How well do first-principles methods describe Hg3AsSe4Br (P63mc)?

Band gap
- calculated, DFT-HSE06: 1.91 eV
- calculated, HSEsol: 1.95 eV
- calculated, HSE06+D3: 1.82 eV
- calculated, r2SCAN+D4: 1.49 eV
- calculated, r2SCAN+rVV10: 1.43 eV
- lab: 2.1 eV (optical absorption)